Computed values

With PBE+U, we obtain for EuMoC<sub>4</sub> (europium molybdenum carbide) (Pbam) a largest spin moment on one atom of 6.740 μB.

Calculations on PtCo<sub>2</sub>NiB<sub>4</sub> (platinum cobalt nickel boride) (Pm) with MACE-MPA-0 (machine-learned potential) yield a lowest optical phonon at the zone centre (negative if imaginary) of 97.76 cm⁻¹.

Calculations on 6H-cadmium diiodide (P-3m1) with DFT-LDA yield a formation energy of -1.12 eV/atom. In experiments on CdI2 (hexagonal), the formation enthalpy is -203.3 kJ/mol (298 K).

With SevenNet-l3i5 (machine-learned potential), we obtain for Sr<sub>2</sub>HfTiO<sub>6</sub> (strontium hafnium titanium oxide) (P4/mbm) a formation energy of -3.26 eV/atom.

With SCAN, we obtain for RuAg (P-6m2) a formation energy of 0.60 eV/atom.

Calculations on the Co-Pd compound Co<sub>9</sub>Pd<sub>5</sub> (P3m1) with DFT (PBEsol) yield a formation energy of 0.09 eV/atom.

Calculations on tungstia (Pm-3m) (biaxial ε<sub>∥</sub> = -0.5%, (001) plane) with r2SCAN meta-GGA yield a lowest optical phonon at the zone centre (negative if imaginary) of -288.0 cm⁻¹.

Calculations on CsCl-type MgSc (uniaxial [110] strain of +1%) with DFT (PBEsol) yield a volume of 22.7 Å³/atom.

With MACE-MPA-0 (machine-learned potential), we obtain for Ga<sub>5</sub>AlAs<sub>5</sub>P (P3m1) an elastic constant C44 of 28.64 GPa, a Poisson's ratio (Hill average) of 0.295, a Vickers hardness (empirical estimate) of 5.235 GPa, a longitudinal speed of sound in a polycrystal of 5.059 km/s, a transverse speed of sound in a polycrystal of 2.728 km/s and an elastic Debye temperature of 317.9 K.

Calculations on the Zn-Sn compound Zn<sub>5</sub>Sn (R32) (at 5 gigapascals) with DFT-LDA yield a density of states within about 0.2 eV of the Fermi level of 0.242 states/eV per atom.

Calculations on GeSi3 (Pm) (-1.5% biaxial strain in the (001) plane) with GFN1-xTB (tight binding) yield a volume of 22.1 Å³/atom.

Calculations on InGaAlP<sub>3</sub> (indium gallium aluminum phosphide) (P3m1) with PET-MAD-S 1.6 (machine-learned potential) (remark: without LO-TO splitting) yield a highest zone-center phonon frequency of 464 cm-1.

Calculations on a sheet of SnGeSb4Te8 with HSE03 yield an ionization energy of 4.79 eV.

Calculations on ordered Hf<sub>0.5</sub>Zr<sub>0.5</sub>O<sub>2</sub> (P-4m2) (at 3 gigapascals) with r2SCAN meta-GGA yield a calculated band gap of 4.86 eV.

With PET-MAD-S 1.6+D3(BJ) (machine-learned potential), we obtain for alpha-cristobalite silicon(IV) oxide (P4<sub>1</sub>2<sub>1</sub>2) (uniaxial [100] strain of +1.2%) an energy relative to the unstrained cell of 0.403 meV/atom and a uniaxial stress, positive in tension of 0.795 GPa.

Calculations on Hg<sub>3</sub>Sb (mercury antimonide) (Pmmm) with DFT (PBEsol) (remark: without LO-TO splitting) yield a highest zone-center phonon frequency of 129 cm-1.

With WC, we obtain for Ba<sub>4</sub>CdO<sub>5</sub> (barium cadmium oxide) (I4/mmm) a volume of 19.4 Å³/atom.

Calculations on high-temperature clinoenstatite (MgSiO3) (C2/c) (-1.5% biaxial strain in the (001) plane) with DFT (PBE) yield a volume of 10.9 Å³/atom. When unstrained MgSiO3 (Pbca) is measured, the volume is 10.43 Å³/atom (diffraction).

Calculations on Hf<sub>2</sub>WC<sub>3</sub> (hafnium tungsten carbide) (I4/mmm) with r²SCAN+SOC yield a density of states within about 0.2 eV of the Fermi level of 0.339 states/eV per atom.

Calculations on SrY<sub>2</sub>CoO<sub>5</sub> (strontium yttrium cobalt oxide) (Immm) (biaxial ε<sub>∥</sub> = +2.4%, (001) plane) with DFT (PBEsol) yield a volume of 13.2 Å³/atom.

With MACE-MPA-0 (machine-learned potential), we obtain for indium(II) sulfide (Pnma) an energy relative to the Pnnm structure of 53.71 meV/atom.

With DFT-LDA, we obtain for Sn2OF2 (C2/m) (+1% biaxial strain in the (001) plane) a mean electron effective mass of 0.69 m_e.

With MACE-MPA-0 (machine-learned potential), we obtain for the Li-Ag-Ga compound LiAgGa<sub>2</sub> (P2/m) a formation energy of -0.19 eV/atom.

With DFT (PBE), we obtain for In<sub>2</sub>ZnSnO<sub>4</sub> (indium zinc tin oxide) (P-3m1) a formation energy of -1.03 eV/atom.

With DFT (PBEsol), we obtain for Ge3N4 (I-43d) (remark: without LO-TO splitting) a highest zone-center phonon frequency of 834 cm-1. Experiment gives Ge3N4 (Fd-3m) a highest zone-centre phonon of 856 cm⁻¹ (powder, Raman spectroscopy).

With WC, we obtain for In<sub>2</sub>NP (R3m) (biaxial ε<sub>∥</sub> = +1%, (0001) plane) a volume of 20.9 Å³/atom.

With DFT (PBEsol), we obtain for La8N4Te3Se3 (Pm) a density of 6.338 g/cm³, a mean distance to the nearest neighbour of 2.617 Å, a lattice constant a of 6.784 Å, a lattice constant b of 4.155 Å, a lattice constant c of 16.61 Å and a β of the conventional cell of 91.35 °.

Calculations on YScBN<sub>3</sub> (Imm2) with DFT-LDA yield a volume of 11.2 Å³/atom.

With r2SCAN meta-GGA, we obtain for rutile NbO2 (P42/mnm) a volume of 11.8 Å³/atom. In the lab, NbO2 (I41/a) shows a volume of 11.71 Å³/atom (diffraction).

Calculations on CoPt<sub>3</sub>GeSi<sub>3</sub> (Pm) with r²SCAN+rVV10 yield a density of states within about 0.2 eV of the Fermi level of 0.265 states/eV per atom.

With PET-OMat-S (machine-learned potential), we obtain for a sheet of CoCrS2Br2 (-1.6% biaxial strain in its plane) an energy relative to the unstrained cell of 4.412 meV/atom and a mean in-plane stress, positive in tension of -1.699 N/m.

With DFT (PBEsol), we obtain for YScSi<sub>2</sub>O<sub>7</sub> (C2) a density of 3.770 g/cm³, a mean distance to the nearest neighbour of 1.728 Å, a lattice constant a of 6.687 Å, a lattice constant c of 4.688 Å and a β of the conventional cell of 101.6 °.